According to r2SCAN+U, CuGeO3 (P21/c) has a magnetic moment per atom of 0.00 μB/atom.

According to r2SCAN, from the optical spectrum, monoclinic Zn4Sn3TaN8 (Cm) (wavelength: 633, thickness: 10) has a conduction-electron plasma energy of 2.12 eV.

At the r2SCAN, from the elastic constants level, HfO2 (Pbca) shows a polycrystalline longitudinal sound velocity of 6.03 km/s, a S-wave velocity V_S of the polycrystalline aggregate of 3.26 km/s and a Debye characteristic temperature from elastic data of 476 K. In experiments on HfO2 (P21/c), the Debye temperature is 484 K (polycrystal, from elastic constants, from sonic-resonance elastic moduli).

At the HSEsol level, monoclinic indium germanate shows a calculated bandgap of 3.97 eV. In experiments on it, the band gap is 4.43 eV.

At the r2SCAN+rVV10 level, TiP-type molybdenum monocarbide shows an average interband ε_2 from 800 to 2500 nm of 57.3, a ⟨σ_abs⟩/V over the 700–1350 nm band for a small sphere in H₂O of 3.2 μm² per μm³ and a ⟨σ_abs⟩/V over the 400–700 nm band for a small sphere in H₂O of 11.9 μm² per μm³.

According to r2SCAN, from the optical spectrum, triclinic Sr4NiIn (P-1) (wavelength: 633, thickness: 10) has a conduction-electron plasma energy of 1.09 eV.

At the r²SCAN level, orthorhombic Mn3Al4Ge2 (Immm) shows a largest atomic magnetic moment of 2.96 μ_B, a saturation magnetisation μ_0M_s of 0.00 T, a magnitude of the spin polarisation P at the Fermi energy of 0.00 % and an energy advantage of parallel spin alignment over the best alternative arrangement of -138 meV per magnetic atom.

At the r2SCAN with the gap of HSE06, with independent particles level, cubic strontium aluminum niobate (Sr2AlNbO6) (Fm-3m) shows an extinction coefficient k of the film at 193 nm of 1.48 and an optical constant n of the film at a wavelength of 193 nm of 1.88.

At the r²SCAN level, cubic Ac3Au3Sb4 (I-43d) shows an α_V/3 at 300 K (r2SCAN, full QHA) of 15.6 ppm/°C and a percentage of the positive CTE contribution offset by negative-Grüneisen modes at 300 K (r2SCAN) of 0.00 %.

At the G₀W₀@r2SCAN level, BN (Pm-3n) shows a smallest direct energy gap from single-shot GW with r²SCAN orbitals and eigenvalues of 4.27 eV and an offset of the smallest direct gap above the band gap in G0W0 starting from r2SCAN of 0.00 eV. Measurements on BN (hexagonal (h-BN), P63/mmc) find a smallest direct gap of 6.4 eV (film, 300 K, photocurrent spectroscopy).

According to HSE, rhombohedral MgZnTi2O6 (R3) has a ΔE_f of -2.81 eV per atom.

According to r²SCAN, triclinic SrCaGeTa4Si7O28 (P1) has a ΔE_f of -3.01 eV per atom.

At the r²SCAN level, double perovskite Sr2ScSbO6 (P2_1/c) shows an energy of the next band above the CBM at the same k-point, relative to the CBM of 0.36 eV, a minimum energy spacing between the highest and second-highest valence bands near the band edge of 0.00 eV, a m_h* along the lightest direction of 2.28 mₑ, a maximum eigenvalue of the hole effective-mass tensor of 3.09 mₑ, an energy separation between the VBM and the opposite-spin valence band edge of 0.00 eV and an energy separation between the highest and second-highest valence bands at the VBM k-point of 0.00 eV.

According to r²SCAN, orthorhombic La-123 (Ba2LaCu3O7) (Pmmm) has a V/N of 13.8 Å³ per atom.

According to r2SCAN, for the best-conducting or the mean polarisation, Sc4SbTeBr4 (P2/m) has a lowest plasmon energy (best-conducting or mean polarization) of 1.67 eV.

According to the spin-polarised Bethe-Salpeter equation (on G0W0's levels from HSE06), cubic cobalt rhodite (CoRh2O4) (Fd-3m) has a lowest d-d exciton energy (BSE) of 0.37 eV.

At the GGA-PBEsol level, a (103)-oriented tetragonal Sc2GaGeO2 surface (P4/mmm) shows an electron work function of 3.87 eV.

According to r²SCAN, Sc2CuSi3 (P-6m2) has a volumetric mass density of 4.02 g/cm3, an E_hull (compound itself excluded from the hull) of 95 meV per atom, a cohesive energy of 4.89 eV per atom and a Fermi-level density of states of 0.41 per eV per atom.

According to r²SCAN, cubic HfTiCoCu (F-43m) has a largest atomic magnetic moment of 1.55 μ_B, a saturation magnetisation μ_0M_s of 0.02 T and a magnitude of the spin polarisation P at the Fermi energy of 26 %.

At the r2SCAN+rVV10 level, β-manganese selenide shows a V/N of 24.5 Å³ per atom. When it is measured, the volume is 24.64 Å³/atom (diffraction).

At the r2SCAN+rVV10 level, rhombohedral MgInSbTe (R3m) shows a volumetric mass density of 4.71 g/cm3, an E_hull (compound itself excluded from the hull) of 54 meV per atom and a cohesive energy of 3.00 eV per atom.

According to r²SCAN, Ru2ZnB (P-6m2) has a ΔE_f of -0.15 eV per atom.

At the r²SCAN level, the (11-20) surface of Li2InAl (R-3m) shows an E_surf of 0.63 J/m².

According to GGA-PBEsol, zinc blende beryllium telluride has a ΔE_f of -0.35 eV per atom.

At the DD-r2SCANH with spin-orbit coupling level, orthorhombic Cs2SnP2 (Ibam) shows an energy by which the lowest direct gap exceeds the band gap with the DD-r2SCANH functional of 0.31 eV.

At the r²SCAN level, GdMgRuB6 (P2/m) shows a bulk elastic modulus of 196 GPa.

According to HSE, hexagonal Be4SeO7 (P6_3mc) has a calculated direct band gap of 3.45 eV and a calculated E_gap with SO coupling of 3.45 eV.

According to r²SCAN, Ti4SiC3 (P63/mmc) has a bulk elastic modulus of 206 GPa.

At the r²SCAN level, a (11-24)-oriented trigonal BiScTeO6 surface (P-31c) shows an E_surf of 0.96 J/m².

At the HSE level, triclinic Cs2I4O11 (P1) shows a calculated E_gap with SO coupling of 4.30 eV and an E_hull (compound itself excluded from the hull) of 9 meV per atom.

At the r²SCAN level, the (21-30) surface of NaAu2Tl (P63/mmc) shows an E_surf of 0.44 J/m².

At the r²SCAN level, CuIn4N4 (P-6m2) (remark: the magnetic order is undecided) shows a largest atomic magnetic moment of 0.18 μ_B, a saturation magnetisation μ_0M_s of 0.08 T, a magnitude of the spin polarisation P at the Fermi energy of 60 % and an energy advantage of parallel spin alignment over the best alternative arrangement of -1 meV per magnetic atom.